Relaxed structures from a DFT study of Gd on Al's site in Y3Al5O12 (Ia-3d)

They can include metastable forms and reference structures, such as a clean host or a free molecule. Learned potentials proposed many of the starting structures, and made any amorphous part.

A periodic cell (Al39GdO96Y24, charge +2), relaxed in r2SCAN with forces of up to 0.13 eV/Å left:
160
Lattice="0 0 -12.0104 0 12.0104 0 12.0104 0 0" pbc="T T T"
Al 0.008 5.969 -12.004
Y 3.031 7.421 -11.987
Al 8.976 7.489 -12.009
Y 3.104 1.572 -11.938
Al 3.132 10.636 -11.903
Gd 0 11.977 -11.92
O 0.685 7.737 -11.685
O 11.216 9.927 -11.697
O 5.423 1.809 -11.64
O 6.606 4.233 -11.648
O 7.768 0.357 -11.399
O 4.207 5.637 -11.412
O 10.242 6.412 -11.419
O 2.042 11.73 -11.149
O 3.603 9.316 -10.905
O 9.613 2.592 -10.824
O 2.434 3.412 -10.754
O 8.392 8.641 -10.807
Al 6.019 3.029 -10.505
Y 0.051 3.09 -10.477
Al 12 8.876 -10.514
Y 6.023 8.984 -10.521
O 5.601 11.395 -10.253
O 0.375 5.41 -10.213
O 6.377 6.609 -10.228
O 11.648 0.757 -9.968
O 8.656 4.786 -9.637
O 2.634 7.219 -9.631
O 9.418 10.813 -9.615
O 3.431 1.294 -9.542
O 7.231 2.401 -9.391
O 4.816 3.651 -9.37
O 10.794 8.347 -9.352
O 1.191 9.6 -9.438
Al 4.517 0.02 -9.012
Y 7.506 0 -9.024
Al 3.041 3.048 -8.969
Al 9.014 2.994 -9.025
Al 1.509 6.012 -8.991
Y 4.518 6.01 -8.988
Al 7.515 5.996 -9.019
Y 10.506 6.004 -8.983
Al 2.974 9.01 -9.04
Al 9.017 9.011 -9.017
Al 10.493 0.001 -8.879
Y 1.542 0.11 -8.87
O 4.776 8.435 -8.676
O 7.227 9.624 -8.662
O 1.259 2.451 -8.592
O 10.799 3.591 -8.631
O 2.646 4.816 -8.377
O 8.635 7.22 -8.415
O 3.364 10.806 -8.446
O 9.345 1.219 -8.348
O 5.657 0.609 -7.808
O 6.39 5.407 -7.796
O 0.375 6.616 -7.786
O 11.661 11.373 -7.73
Al 0.003 3.002 -7.483
Y 6.021 3.025 -7.512
Y 0.003 9.014 -7.506
Al 6.005 9.018 -7.537
O 2.383 8.649 -7.264
O 3.636 2.664 -7.192
O 8.403 3.392 -7.232
O 9.614 9.387 -7.237
O 10.221 5.647 -6.616
O 4.219 6.378 -6.643
O 7.787 11.646 -6.616
O 1.802 0.383 -6.546
O 0.599 4.227 -6.364
O 6.598 7.802 -6.398
O 5.4 10.233 -6.404
O 11.444 1.766 -6.336
Al 2.988 7.497 -6.074
Y 3.064 10.515 -6.078
Al 6.012 0.015 -6.029
Al 3.034 1.529 -5.988
Y 8.979 1.523 -6.036
Y 3.017 4.516 -5.999
Al 9 4.519 -6.011
Al 6.002 6.013 -6.016
Al 12.008 6.016 -6.013
Y 8.997 7.51 -6.032
Al 8.993 10.511 -6.03
Al 0.001 11.981 -5.977
O 6.621 1.802 -5.641
O 5.4 4.236 -5.639
O 11.407 7.809 -5.625
O 0.629 10.228 -5.616
O 4.249 0.395 -5.422
O 7.785 5.649 -5.401
O 1.786 6.389 -5.408
O 10.205 11.648 -5.405
O 3.628 8.607 -4.87
O 2.385 2.635 -4.776
O 9.606 3.378 -4.799
O 8.394 9.375 -4.819
Al 5.999 3.018 -4.516
Y 11.997 3.034 -4.502
Y 6.006 9.002 -4.538
Al 12.009 9.031 -4.498
O 11.635 5.398 -4.236
O 5.611 6.632 -4.229
O 6.363 11.397 -4.237
O 0.334 0.508 -4.091
O 2.757 10.773 -3.768
O 8.611 1.22 -3.633
O 3.369 4.827 -3.596
O 9.38 7.231 -3.631
O 4.785 2.412 -3.38
O 7.213 3.622 -3.387
O 10.792 9.663 -3.353
O 1.212 8.422 -3.347
Al 3.023 8.991 -3.187
Y 10.376 0.026 -3.119
Al 1.664 11.96 -3.144
Y 4.554 0.036 -3.024
Al 7.478 -0.001 -3.026
Al 3.001 3.015 -3.006
Al 8.993 3.03 -3.013
Y 1.496 5.991 -3.039
Y 7.488 6.013 -3.023
Al 10.479 5.981 -3.048
Al 4.49 6.053 -2.995
Al 8.946 8.999 -3.05
O 1.212 3.647 -2.668
O 7.176 8.394 -2.669
O 10.791 2.412 -2.624
O 4.723 9.586 -2.617
O 8.584 10.766 -2.458
O 2.644 1.194 -2.425
O 9.359 4.793 -2.413
O 3.33 7.295 -2.368
O 6.397 0.629 -1.796
O 5.617 5.42 -1.793
O 11.618 6.543 -1.809
O 1.062 10.844 -1.756
Y 6.006 3.037 -1.515
Al 0.001 3.086 -1.519
Y 11.783 8.75 -1.524
Al 5.973 8.985 -1.522
O 9.509 8.585 -1.281
O 2.129 9.885 -1.297
O 8.364 2.67 -1.234
O 3.611 3.372 -1.222
O 10.034 0.345 -0.812
O 4.272 11.692 -0.653
O 1.784 5.6 -0.628
O 7.782 6.358 -0.611
O 0.748 1.973 -0.391
O 11.37 4.242 -0.355
O 5.392 7.775 -0.378
O 6.585 10.211 -0.399
Y 8.892 10.473 -0.065
Al 6.017 0.017 -0.011
Al 8.93 1.512 -0.042
Al 3.003 4.494 -0.007
Y 9.012 4.506 -0.003
Al 6.013 6.003 -0.005

A periodic cell (Al19GdO48Y12, charge +2), relaxed in HSE06 with forces of up to 0.17 eV/Å left:
80
Lattice="6.0052 6.0052 -6.0052 6.0052 6.0052 6.0052 6.0052 -6.0052 -6.0052" pbc="T T T"
O 11.627 0.77 -9.949
Al 10.471 0.044 -8.852
O 13.224 2.437 -8.627
O 9.298 1.29 -8.305
Al 11.981 2.972 -7.497
O 8.131 3.896 -7.297
O 7.785 -0.407 -6.631
O 6.744 -4.014 -6.405
O 12.582 4.206 -6.382
O 11.434 1.748 -6.334
Y 14.895 4.468 -6.063
Al 8.992 -1.517 -6.025
Al 6.018 -0.028 -6.01
Y 8.994 1.432 -5.994
Al 9.131 4.63 -5.889
Gd 5.998 5.971 -5.899
O 6.696 1.741 -5.675
O 10.183 -0.357 -5.403
O 13.77 6.364 -5.397
O 8.059 5.737 -5.132
O 9.605 3.303 -4.898
O 8.433 -2.609 -4.771
O 14.385 2.638 -4.781
Y 6.053 -2.926 -4.495
Al 5.987 2.873 -4.502
Y 12.018 3.004 -4.506
O 11.603 5.379 -4.254
O 6.362 -0.614 -4.213
O 12.34 0.499 -4.083
O 8.613 1.209 -3.638
O 15.407 4.843 -3.573
O 9.445 7.302 -3.556
O 7.182 3.602 -3.429
O 4.787 2.341 -3.333
O 13.23 8.417 -3.348
Y 10.377 0.026 -3.106
Al 8.985 -2.973 -3.005
Y 4.543 0.022 -2.988
Al 7.484 -0.002 -3.003
Al 3.008 3.005 -3.005
Al 8.961 3.027 -3.035
Al 10.493 5.994 -3.041
Y 13.503 5.989 -3.048
Y 7.53 6.12 -2.862
O 10.782 2.441 -2.66
O 13.227 3.654 -2.687
O 4.736 -2.448 -2.612
O 8.595 -1.227 -2.427
O 2.637 1.172 -2.431
O 9.347 4.802 -2.444
O 6.399 0.622 -1.783
O 11.644 6.54 -1.816
O 5.635 5.383 -1.717
Y 6.006 3.041 -1.507
Al 12.013 3.092 -1.542
Y 11.793 8.744 -1.517
O 8.347 2.681 -1.264
O 3.607 3.369 -1.224
O 9.529 8.61 -1.241
O 10.022 0.337 -0.834
O 4.266 -0.315 -0.644
O 7.799 6.359 -0.536
O 11.376 4.247 -0.371
Al 8.908 1.497 -0.101
Y 9.074 4.506 -0.065
Al 6.011 0.023 -0.009
Al 6.011 5.969 0.035
Al 9.007 7.508 0.031
Y 3.102 1.569 0.054
O 11.207 9.916 0.32
O 5.417 1.828 0.386
O 6.623 4.229 0.391
O 10.268 6.428 0.58
O 9.626 2.556 1.115
Al 6.014 3.046 1.525
O 8.777 4.753 2.231
O 4.82 3.703 2.685
Al 9.039 2.962 2.808
Al 7.666 5.927 2.861
O 7.089 4.82 4.268

A periodic cell (Al19GdO48Y12), relaxed in HSE06:
80
Lattice="6.0052 6.0052 -6.0052 6.0052 6.0052 6.0052 6.0052 -6.0052 -6.0052" pbc="T T T"
O 11.648 0.775 -9.972
Al 10.495 0.023 -8.896
O 13.249 2.432 -8.622
O 9.326 1.219 -8.349
Al 12.004 2.994 -7.515
O 8.423 3.406 -7.197
O 7.781 -0.398 -6.616
O 6.781 -3.965 -6.372
O 11.404 1.775 -6.405
O 12.603 4.202 -6.37
Y 14.926 4.479 -6.059
Al 9 -1.508 -6.015
Al 6.006 0 -6.007
Y 8.981 1.501 -6.016
Al 9.122 4.488 -5.984
O 6.652 1.742 -5.648
O 10.208 -0.363 -5.416
O 13.753 6.365 -5.362
O 8.045 5.641 -5.232
O 8.438 -2.614 -4.77
O 14.411 2.641 -4.792
O 9.67 3.319 -4.789
Y 6.059 -2.914 -4.482
Al 5.984 2.89 -4.49
Y 12.003 2.976 -4.505
O 12.37 0.645 -4.265
O 6.37 -0.591 -4.204
O 11.613 5.398 -4.233
O 8.647 1.215 -3.609
O 15.418 4.815 -3.589
O 9.397 7.243 -3.576
O 7.197 3.588 -3.407
O 13.226 8.404 -3.368
O 4.788 2.342 -3.321
Y 10.485 -0.052 -3.093
Al 3.004 -3.002 -3.005
Y 4.504 0.009 -2.977
Al 7.515 0.008 -2.996
Al 3.004 3.003 -3.004
Al 9.009 3.003 -3.004
Al 10.503 5.998 -3.013
Y 13.513 5.997 -3.031
Y 7.534 6.058 -2.916
O 13.23 3.664 -2.688
O 4.793 -2.399 -2.642
O 10.822 2.417 -2.601
O 8.621 -1.237 -2.433
O 2.6 1.191 -2.419
O 9.372 4.791 -2.4
O 6.405 0.608 -1.776
O 11.647 6.596 -1.805
O 5.649 5.361 -1.743
Y 6.016 3.03 -1.504
Al 12.034 3.116 -1.519
Y 11.96 8.919 -1.529
O 8.349 2.686 -1.22
O 3.608 3.365 -1.216
O 9.581 8.62 -1.239
O 9.973 0.364 -0.776
O 4.265 -0.359 -0.647
O 7.81 6.369 -0.593
O 11.366 4.264 -0.36
Gd 0.002 0.001 -0.002
Al 6.007 0 -0.002
Al 8.897 1.517 -0.024
Y 9.037 4.505 0.007
Al 6.007 6.005 -0.002
Al 9.018 7.514 0.006
Y 3.091 1.525 0.051
O 5.415 1.804 0.361
O 6.615 4.231 0.396
O 11.238 9.971 0.363
O 10.237 6.404 0.607
O 9.595 2.6 1.188
Al 6.014 3.011 1.507
O 8.692 4.787 2.341
O 4.77 3.575 2.613
Al 7.523 5.983 2.888
Al 3.004 3.003 3.001
O 6.37 5.231 3.964

A periodic cell (Al19GdO48Y12, charge +1, net moment 1 μB), relaxed in HSE06:
80
Lattice="6.0052 6.0052 -6.0052 6.0052 6.0052 6.0052 6.0052 -6.0052 -6.0052" pbc="T T T"
O 11.639 0.733 -10.027
Al 9.004 3 -8.997
Al 10.491 0.016 -8.916
Al 14.917 3.006 -8.947
O 13.203 2.428 -8.635
O 9.329 1.217 -8.351
Al 11.985 3.01 -7.504
O 8.4 3.421 -7.181
O 7.781 -0.409 -6.605
O 11.395 1.79 -6.399
O 12.618 4.208 -6.372
O 6.8 -3.957 -6.348
Al 9.024 -1.498 -6.019
Al 6.007 -0.03 -5.989
Al 12.009 0.021 -6.017
Y 8.984 1.504 -6.024
Al 9.138 4.489 -5.971
Y 14.944 4.496 -6.029
O 6.646 1.722 -5.631
O 10.213 -0.34 -5.419
O 13.766 6.376 -5.362
O 8.075 5.654 -5.213
O 14.413 2.639 -4.788
O 9.672 3.313 -4.779
O 8.544 -2.598 -4.73
Y 5.98 -2.944 -4.484
Al 5.975 2.879 -4.475
Y 12.011 2.991 -4.51
O 12.354 0.659 -4.266
O 6.356 -0.628 -4.195
O 11.619 5.405 -4.231
O 8.597 1.232 -3.612
O 15.413 4.803 -3.593
O 9.428 7.291 -3.539
O 7.183 3.602 -3.405
O 4.772 2.327 -3.314
O 13.226 8.389 -3.338
Y 10.433 0.079 -3.102
Y 4.486 0.002 -2.967
Al 7.491 -0.003 -2.994
Al 8.989 3.02 -3.007
Al 10.507 6 -3.01
Y 13.519 5.974 -3.026
Y 7.523 6.05 -2.922
O 13.228 3.655 -2.684
O 4.767 -2.396 -2.625
O 10.818 2.404 -2.598
O 8.633 -1.222 -2.425
O 2.55 1.146 -2.403
O 9.365 4.798 -2.412
O 6.392 0.612 -1.776
O 5.645 5.374 -1.751
O 11.651 6.576 -1.79
Y 6.01 3.033 -1.513
Al 12.04 3.106 -1.513
Y 11.958 8.828 -1.474
O 8.352 2.687 -1.223
O 3.604 3.355 -1.217
O 9.582 8.638 -1.241
O 10.005 0.378 -0.77
O 4.276 -0.355 -0.636
O 7.807 6.387 -0.604
O 11.355 4.248 -0.362
Gd 0.052 -0.029 -0.047
Al 6.021 0 -0.003
Al 8.915 1.523 -0.028
Y 9.035 4.515 -0.011
Al 9.016 7.518 0.009
Y 3.118 1.53 0.072
O 5.436 1.818 0.372
O 6.644 4.248 0.377
O 11.252 9.96 0.362
O 10.235 6.403 0.605
O 9.598 2.606 1.194
Al 6.122 3.002 1.468
O 8.68 4.766 2.328
O 4.819 3.653 2.546
Al 7.499 5.945 2.846
Al 8.996 8.995 3.006
O 6.273 5.093 3.852

A periodic cell (Al19GdO48Y12, charge +2), relaxed in DD-RSH-CAM with forces of up to 0.23 eV/Å left:
80
Lattice="6.0052 6.0052 -6.0052 6.0052 6.0052 6.0052 6.0052 -6.0052 -6.0052" pbc="T T T"
O 11.628 0.76 -9.945
Al 9.012 -2.996 -9.01
Al 10.474 0.045 -8.849
O 13.225 2.446 -8.627
O 9.298 1.289 -8.319
Al 11.983 2.97 -7.497
O 8.128 3.919 -7.285
O 7.784 -0.405 -6.613
O 6.724 -4.008 -6.4
O 12.571 4.199 -6.38
O 11.453 1.749 -6.331
Y 14.893 4.466 -6.079
Al 8.991 -1.516 -6.027
Al 6.015 -0.032 -6.011
Y 8.993 1.422 -5.989
Al 9.125 4.64 -5.886
Gd 5.991 5.968 -5.903
O 6.681 1.734 -5.677
O 10.181 -0.359 -5.413
O 13.768 6.358 -5.408
O 8.057 5.748 -5.139
O 9.584 3.305 -4.907
O 8.449 -2.61 -4.771
O 14.399 2.646 -4.786
Y 6.063 -2.912 -4.489
Al 5.982 2.868 -4.507
Y 12.016 3.009 -4.507
O 11.606 5.394 -4.25
O 6.357 -0.599 -4.209
O 12.342 0.474 -4.076
O 8.612 1.204 -3.627
O 15.408 4.849 -3.555
O 9.444 7.3 -3.538
O 7.179 3.575 -3.432
O 4.788 2.357 -3.332
O 13.233 8.432 -3.344
Y 10.371 0.016 -3.112
Al 8.985 -2.973 -3.004
Y 4.542 0.027 -2.981
Al 7.481 -0.002 -3.001
Al 8.958 3.028 -3.034
Al 10.496 5.995 -3.039
Y 13.505 5.982 -3.046
Y 7.528 6.127 -2.855
O 10.783 2.459 -2.662
O 13.221 3.64 -2.69
O 4.738 -2.469 -2.615
O 2.639 1.17 -2.453
O 9.344 4.808 -2.458
O 8.595 -1.226 -2.445
O 6.395 0.608 -1.784
O 11.645 6.536 -1.819
O 5.637 5.397 -1.714
Y 6.009 3.043 -1.505
Al 12.012 3.098 -1.541
Y 11.789 8.752 -1.516
O 8.361 2.68 -1.264
O 3.592 3.366 -1.221
O 9.52 8.61 -1.241
O 10.018 0.336 -0.827
O 4.267 -0.312 -0.626
O 7.806 6.359 -0.522
O 11.38 4.247 -0.37
Al 8.902 1.491 -0.106
Y 9.072 4.502 -0.065
Al 6.011 0.02 -0.009
Al 6.014 5.967 0.035
Al 9.007 7.512 0.033
Y 3.115 1.573 0.061
O 11.224 9.916 0.319
O 5.432 1.829 0.388
O 6.605 4.227 0.39
O 10.264 6.426 0.562
O 9.614 2.55 1.104
Al 6.021 3.045 1.526
O 8.786 4.75 2.24
O 4.824 3.686 2.682
Al 9.045 2.956 2.79
Al 7.674 5.918 2.861
O 7.102 4.83 4.269

A periodic cell (Al19GdO48Y12), relaxed in DD-RSH-CAM:
80
Lattice="6.0052 6.0052 -6.0052 6.0052 6.0052 6.0052 6.0052 -6.0052 -6.0052" pbc="T T T"
O 11.651 0.766 -9.959
Al 10.497 0.028 -8.887
O 13.247 2.449 -8.623
O 9.325 1.219 -8.355
Al 12.004 2.995 -7.516
O 8.446 3.408 -7.192
O 7.783 -0.398 -6.6
O 6.772 -3.952 -6.369
O 11.419 1.777 -6.404
O 12.594 4.198 -6.368
Y 14.917 4.476 -6.068
Al 9.001 -1.509 -6.016
Al 6.006 0 -6.007
Y 8.976 1.503 -6.019
Al 9.131 4.491 -5.979
O 6.641 1.736 -5.65
O 10.204 -0.361 -5.425
O 13.748 6.363 -5.372
O 8.058 5.643 -5.24
O 8.455 -2.616 -4.772
O 14.423 2.644 -4.796
O 9.664 3.318 -4.789
Y 6.067 -2.906 -4.479
Al 5.979 2.881 -4.492
Y 12.001 2.971 -4.502
O 12.368 0.635 -4.271
O 6.368 -0.581 -4.2
O 11.614 5.413 -4.231
O 8.65 1.212 -3.596
O 15.42 4.82 -3.567
O 9.396 7.241 -3.559
O 7.192 3.566 -3.409
O 13.223 8.417 -3.364
O 4.789 2.348 -3.319
Y 10.482 -0.06 -3.102
Al 3.004 -3.002 -3.004
Y 4.502 0.012 -2.972
Al 7.515 0.009 -2.997
Al 3.004 3.003 -3.004
Al 9.009 3.003 -3.004
Al 10.503 5.997 -3.012
Y 13.515 5.995 -3.036
Y 7.537 6.066 -2.907
O 13.23 3.658 -2.689
O 4.796 -2.411 -2.646
O 10.826 2.439 -2.599
O 8.622 -1.235 -2.45
O 2.599 1.186 -2.441
O 9.368 4.794 -2.412
O 6.404 0.593 -1.778
O 11.65 6.587 -1.808
O 5.65 5.371 -1.738
Y 6.019 3.035 -1.506
Al 12.039 3.125 -1.517
Y 11.952 8.91 -1.532
O 8.355 2.687 -1.22
O 3.596 3.361 -1.213
O 9.563 8.621 -1.237
O 9.96 0.361 -0.768
O 4.271 -0.357 -0.637
O 7.814 6.367 -0.584
O 11.377 4.27 -0.359
Gd 0.002 0.001 -0.002
Al 6.007 0 -0.002
Al 8.888 1.515 -0.029
Y 9.042 4.502 0.01
Al 6.007 6.005 -0.001
Al 9.017 7.514 0.007
Y 3.1 1.528 0.06
O 5.424 1.808 0.359
O 6.599 4.229 0.396
O 11.246 9.958 0.359
O 10.235 6.404 0.592
O 9.573 2.598 1.184
Al 6.015 3.011 1.507
O 8.693 4.787 2.346
O 4.771 3.557 2.614
Al 7.521 5.978 2.879
Al 3.004 3.003 3.001
O 6.367 5.239 3.951

A periodic cell (Al19GdO48Y12, charge +1, net moment 1 μB), relaxed in DD-RSH-CAM:
80
Lattice="6.0052 6.0052 -6.0052 6.0052 6.0052 6.0052 6.0052 -6.0052 -6.0052" pbc="T T T"
O 11.64 0.724 -10.012
Al 9.007 3.002 -8.994
Al 10.49 0.02 -8.908
Al 14.882 2.997 -8.942
O 13.188 2.441 -8.632
O 9.325 1.215 -8.359
Al 11.975 3.011 -7.5
O 8.421 3.415 -7.173
O 7.784 -0.41 -6.585
O 11.405 1.791 -6.397
O 12.606 4.204 -6.369
O 6.781 -3.952 -6.346
Al 9.023 -1.501 -6.008
Al 6.008 -0.029 -5.988
Al 12.011 0.022 -6.017
Y 8.985 1.5 -6.022
Al 9.142 4.489 -5.965
Y 14.939 4.496 -6.032
O 6.635 1.724 -5.634
O 10.214 -0.343 -5.424
O 13.763 6.38 -5.374
O 8.082 5.655 -5.224
O 14.429 2.646 -4.794
O 9.663 3.311 -4.779
O 8.559 -2.608 -4.725
Y 5.974 -2.942 -4.484
Al 5.972 2.874 -4.474
Y 12.012 2.986 -4.509
O 12.359 0.646 -4.269
O 6.352 -0.616 -4.193
O 11.619 5.425 -4.227
O 8.601 1.228 -3.596
O 15.41 4.808 -3.571
O 9.416 7.288 -3.52
O 7.179 3.583 -3.404
O 4.774 2.337 -3.311
O 13.228 8.408 -3.332
Y 10.441 0.09 -3.097
Y 4.482 0.003 -2.963
Al 7.492 -0.007 -2.997
Al 8.989 3.02 -3.008
Al 10.506 6.005 -3.008
Y 13.518 5.972 -3.023
Y 7.523 6.049 -2.917
O 13.225 3.647 -2.687
O 4.765 -2.41 -2.626
O 10.825 2.416 -2.601
O 8.64 -1.226 -2.444
O 2.556 1.145 -2.425
O 9.364 4.801 -2.427
O 6.393 0.591 -1.779
O 11.653 6.575 -1.794
O 5.646 5.384 -1.747
Y 6.006 3.036 -1.519
Al 12.043 3.109 -1.513
Y 11.967 8.829 -1.466
O 8.362 2.691 -1.224
O 3.588 3.352 -1.209
O 9.568 8.647 -1.247
O 9.992 0.375 -0.76
O 4.277 -0.353 -0.62
O 7.811 6.39 -0.598
O 11.368 4.252 -0.363
Gd 0.049 -0.032 -0.049
Al 6.021 -0.002 -0.006
Al 8.911 1.526 -0.033
Y 9.039 4.52 -0.014
Al 9.017 7.522 0.005
Y 3.12 1.535 0.079
O 5.451 1.82 0.367
O 6.647 4.245 0.368
O 11.26 9.947 0.361
O 10.233 6.407 0.585
O 9.581 2.61 1.189
Al 6.163 2.987 1.443
O 8.679 4.767 2.341
O 4.831 3.629 2.502
Al 7.494 5.937 2.857
Al 8.996 8.994 3.006
O 6.268 5.113 3.853

A periodic cell (Al19GdO48Y12, charge +1, net moment 1 μB), relaxed in HSE06:
80
Lattice="6.0052 6.0052 -6.0052 6.0052 6.0052 6.0052 6.0052 -6.0052 -6.0052" pbc="T T T"
O 11.648 0.758 -9.96
Al 9.005 3.014 -8.995
Al 10.48 0.03 -8.884
O 13.252 2.428 -8.638
O 9.319 1.233 -8.332
Al 12.001 2.994 -7.518
O 8.408 3.455 -7.151
O 7.781 -0.387 -6.617
O 6.776 -3.999 -6.383
O 11.405 1.775 -6.403
O 12.615 4.203 -6.387
Y 14.932 4.488 -6.05
Al 8.999 -1.485 -6.002
Al 6.009 -0.016 -6.005
Al 11.994 -0.002 -5.975
Y 8.972 1.519 -6.006
Gd 6.052 5.953 -5.976
Al 9.165 4.512 -5.945
O 6.641 1.73 -5.651
O 10.201 -0.351 -5.377
O 13.762 6.365 -5.374
O 8.158 5.737 -5.093
O 8.43 -2.628 -4.783
O 14.422 2.645 -4.798
O 9.682 3.331 -4.766
Y 6.029 -2.934 -4.495
Al 5.971 2.872 -4.489
Y 12.021 2.975 -4.515
O 6.372 -0.607 -4.208
O 12.372 0.656 -4.248
O 11.634 5.367 -4.249
O 9.465 7.191 -3.653
O 8.63 1.238 -3.609
O 15.415 4.827 -3.601
O 7.181 3.61 -3.421
O 13.227 8.406 -3.354
O 4.779 2.338 -3.313
Y 10.489 0.025 -3.061
Al 8.947 -2.907 -3.006
Y 4.509 -0.001 -2.991
Al 7.504 0.025 -3.009
Al 8.997 3.006 -3
Al 15.017 3.021 -3.02
Al 10.543 5.889 -3.002
Y 13.523 6 -3.033
Y 7.48 6.058 -2.823
O 13.234 3.658 -2.687
O 4.788 -2.402 -2.639
O 10.816 2.412 -2.606
O 8.635 -1.192 -2.428
O 2.599 1.192 -2.405
O 9.344 4.79 -2.384
O 6.399 0.615 -1.789
O 11.638 6.574 -1.818
O 5.631 5.365 -1.722
Y 6.024 3.026 -1.504
Al 12.039 3.096 -1.523
Y 11.939 8.893 -1.531
O 9.544 8.588 -1.286
O 8.351 2.682 -1.217
O 3.611 3.413 -1.232
O 4.266 -0.344 -0.659
O 10.027 0.371 -0.733
O 7.795 6.365 -0.571
O 11.367 4.249 -0.371
Y 3.102 1.577 -0.079
Al 6.017 0.002 -0.021
Al 8.916 1.519 -0.017
Y 9.031 4.497 0.031
Al 9.015 7.509 0.005
O 5.419 1.797 0.34
O 6.605 4.229 0.409
O 11.218 9.941 0.351
O 10.236 6.397 0.6
O 9.598 2.603 1.202
Al 6.019 2.986 1.498
O 8.689 4.788 2.35
O 4.73 3.467 2.598
Al 7.518 5.975 2.9
O 6.348 5.211 3.957

A periodic cell (Al19GdO48Y12, charge +1, net moment 1 μB), relaxed in DD-RSH-CAM:
80
Lattice="6.0052 6.0052 -6.0052 6.0052 6.0052 6.0052 6.0052 -6.0052 -6.0052" pbc="T T T"
O 11.65 0.75 -9.946
Al 9.004 3.015 -8.994
Al 10.479 0.033 -8.879
O 13.258 2.442 -8.647
O 9.316 1.231 -8.342
Al 12.005 2.994 -7.522
O 8.43 3.449 -7.15
O 7.784 -0.388 -6.596
O 6.765 -3.987 -6.38
O 11.426 1.777 -6.407
O 12.608 4.199 -6.39
Al 9.002 -1.487 -5.999
Al 6.011 -0.016 -6.003
Al 11.993 -0.003 -5.976
Y 8.968 1.522 -6.008
Y 14.927 4.49 -6.049
Gd 6.054 5.957 -5.973
Al 9.153 4.517 -5.937
O 6.626 1.729 -5.652
O 10.199 -0.347 -5.389
O 13.757 6.365 -5.384
O 8.157 5.742 -5.113
O 8.45 -2.635 -4.78
O 14.438 2.647 -4.801
O 9.67 3.331 -4.768
Y 6.032 -2.928 -4.495
Al 5.965 2.868 -4.489
Y 12.024 2.971 -4.519
O 12.373 0.642 -4.252
O 6.369 -0.595 -4.204
O 11.642 5.364 -4.245
O 8.631 1.24 -3.595
O 15.414 4.831 -3.583
O 9.509 7.18 -3.63
O 7.174 3.589 -3.415
O 13.22 8.422 -3.352
O 4.779 2.347 -3.311
Y 10.488 0.032 -3.063
Al 8.942 -2.872 -2.997
Y 4.508 -0.002 -2.986
Al 7.5 0.035 -3.01
Al 8.994 3.003 -3.002
Al 15.018 3.022 -3.02
Al 10.567 5.847 -2.987
Y 13.53 6.004 -3.036
Y 7.472 6.048 -2.824
O 13.234 3.649 -2.691
O 4.794 -2.419 -2.646
O 10.822 2.43 -2.61
O 8.632 -1.178 -2.441
O 2.601 1.186 -2.416
O 9.338 4.787 -2.402
O 6.396 0.605 -1.791
O 11.644 6.559 -1.821
O 5.634 5.376 -1.724
Y 6.022 3.026 -1.501
Al 12.044 3.099 -1.526
Y 11.931 8.891 -1.536
O 9.525 8.6 -1.282
O 8.359 2.686 -1.215
O 3.596 3.41 -1.227
O 10.013 0.37 -0.724
O 4.27 -0.349 -0.646
O 7.799 6.363 -0.57
O 11.379 4.252 -0.374
Y 3.097 1.567 -0.09
Al 6.017 0 -0.022
Al 8.908 1.52 -0.02
Y 9.028 4.5 0.034
Al 9.013 7.509 0.001
O 5.424 1.797 0.342
O 11.23 9.934 0.349
O 6.585 4.226 0.41
O 10.233 6.397 0.581
O 9.576 2.606 1.196
Al 6.008 2.988 1.501
O 8.692 4.79 2.359
O 4.725 3.451 2.608
Al 7.519 5.973 2.896
O 6.346 5.23 3.952
